Computed values

Ge-I; LDA; compression modulus 70 GPa; vs expt.: bulk modulus = 74 GPa (ultrasonic transit times to 6 GPa)
Ba3Bi2O6 (space group I4/mmm); MACE-MPA-0 (machine-learned potential); compression modulus 67 GPa
Au (space group Fm-3m); GGA-PBEsol; compression modulus 173 GPa; vs expt.: bulk modulus = 173.2 GPa (fcc, 293 K)
In3GaSe3S (space group P3m1); PET-OMat-S+D3(BJ) (machine-learned potential); compression modulus 31 GPa
Ni2AgSn2 (space group P3m1); SevenNet-l3i5 (machine-learned potential); compression modulus 99 GPa
Mg5ZnTe6 (space group P31m); PET-OMAD-S (machine-learned potential); compression modulus 36 GPa
GdCuSb (space group P63/mmc); PET-OMat-S (machine-learned potential); compression modulus 70 GPa
Fe6AgNi (space group P-6m2); MACE-MPA-0 (machine-learned potential); compression modulus 129 GPa
HfZrCN (space group P4/mmm); GGA-PBEsol; compression modulus 264 GPa
MgSnN2 (space group R3m); BLYP; compression modulus 96 GPa
Y2Sc5InN8 (space group P4/mmm); PET-MAD-S 1.6 (machine-learned potential); compression modulus 177 GPa
SnBi (space group Fm-3m); r²SCAN; compression modulus 51 GPa
Ca2AsBr (space group P-6m2); PET-OMat-S (machine-learned potential); compression modulus 31 GPa
bcc W; CHGNet 0.3.0 (machine-learned potential); compression modulus 264 GPa; vs expt.: bulk modulus = 311 GPa (bcc)
fcc Ru; GFN1-xTB (tight binding); compression modulus 213 GPa; vs expt.: Ru (P63/mmc): bulk modulus = 314 GPa (single crystal, 295 K)
CdHgTe2 (space group P-4m2); LDA; compression modulus 47 GPa
PtNiCu2 (space group Pmm2); MACE-MPA-0 (machine-learned potential); compression modulus 168 GPa
In2TeSe (space group R3m); PET-OMAD-S+D3(BJ) (machine-learned potential); compression modulus 33 GPa
InGa4AlSb6 (space group Cm); PET-OMat-S (machine-learned potential); compression modulus 42 GPa
In4PbI6 (space group Pbam); MACE-MPA-0 (machine-learned potential); compression modulus 12 GPa
CrMnB4 (space group Pmmm); PET-OMat-S (machine-learned potential) (remark: not the ground state); compression modulus 248 GPa
CoNiB2 (space group P4/mmm); MACE-MPA-0 (machine-learned potential); compression modulus 364 GPa
Cu (space group Fm-3m); GGA-PBE; compression modulus 139 GPa; vs expt.: bulk modulus = 131 GPa (approximate)
Mg2CdZn2O5 (space group Imm2); GGA-PBEsol; compression modulus 126 GPa
InGaN2 (space group P4/mmm), on the lattice of InScN2; PET-MAD-S 1.6 (machine-learned potential); compression modulus 131 GPa
alpha-quartz SiO2; GGA-PBE; compression modulus 31 GPa; vs expt.: bulk modulus = 36.5 GPa (quartz, isotropic polycrystalline average)
PbGe2Te3 (space group P-3m1); GGA-PBEsol; compression modulus 52 GPa
BaSnTi2O6 (space group Pmm2); MACE-MPA-0 (machine-learned potential) (remark: doubtful: it relaxed to a cell whose proportions differ from the given one's by over 8%); compression modulus 55 GPa
Sb4SeTe5 (space group R-3m); PET-OMat-S+D3(BJ) (machine-learned potential); compression modulus 36 GPa
TaTi3Si4 (space group Pmmm); PET-MAD-S 1.6 (machine-learned potential); compression modulus 140 GPa
TiCo2Be (space group Fm-3m); GGA-PBE; compression modulus 192 GPa
wurtzite ZnO (space group P63mc); GGA-PBEsol; compression modulus 146 GPa; vs expt.: bulk modulus = 144.7 GPa (optical interferometry)